First-principles data

Calculations on a sheet of α-MoO3 (space group Pnma) (2 layers) with r2SCAN yield an E_vac − E_VBM of 8.84 eV. Experimentally, MoO3 (Pnma) has an ionisation energy of 9.5 eV.
Calculations on MnP-type WP (space group Pnma, orthorhombic) with PET-OMAD-S (machine-learned potential) yield a V/N of 14.3 Å³ per atom. In experiments on it, the volume is 14.39 Å³/atom (diffraction).
With PBE, we obtain for YSc4In3N8 (space group Pm, monoclinic) (remark: doubtful: it includes the strain energy of another functional's geometry) a formation energy from the elements of -1.01 eV per atom.
With PBEsol, we obtain for the TiMoNi4 (1 1 0) surface (space group C2/m, monoclinic) (5.0 Å thick layer) an E_surf of 2.96 J/m².
With PBEsol, we obtain for CuSnO2 (space group P4mm, tetragonal) (remark: doubtful: it includes the strain energy of another functional's geometry) a formation energy from the elements of -0.81 eV per atom.
With PBE, we obtain for a 2D sheet of SnGeS2Se2 a unit-cell edge length a of 3.664 Å, a b-axis length of 12.67 Å, a mean nearest-neighbour distance of 2.538 Å, a vertical distance between the top and bottom atoms of 3.205 Å and a Se–neighbour distance averaged over the 3 closest atoms of 2.634 Å.
With r2SCAN, we obtain for the InScZnO4 (11-20) surface (space group R3m, rhombohedral) (5.1 Å thick layer) an E_vac − E_VBM of 5.59 eV.
With LDA, we obtain for RhO2 (space group P42/mnm) (remark: doubtful: it includes the strain energy of another functional's geometry) a formation energy from the elements of -1.11 eV per atom. When it is measured, the formation enthalpy is -245 kJ/mol (extrapolated from measurements at 850 to 1,050 K, at 298 K, from a solid-state electrochemical cell's emf).
With r2SCAN, we obtain for Si4Ge3C (space group P-43m) a density of 3.944 g/cm³, a mean nearest-neighbour distance of 2.152 Å, a unit-cell edge length a of 5.243 Å, a C–neighbour distance averaged over the 4 closest atoms of 2.024 Å and a Ge–neighbour distance averaged over the 4 closest atoms of 2.363 Å.
Calculations on CdAs2 (space group I4_122, tetragonal) with PET-OMAD-S (machine-learned potential) yield a formation energy from the elements of -0.04 eV per atom. Experiment gives it a formation enthalpy of -17.5 kJ/mol (tetragonal, 298 K).
Calculations on the Al2NP (11-20) surface (space group R3m, rhombohedral) (5.2 Å thick layer) with PBE+D3 yield an E_vac − E_VBM of 5.22 eV.
Calculations on Au3Ag2 (space group Immm) with PBEsol yield a mean density of states in a window of roughly ±0.2 eV centred on EF of 0.247 states/eV per atom.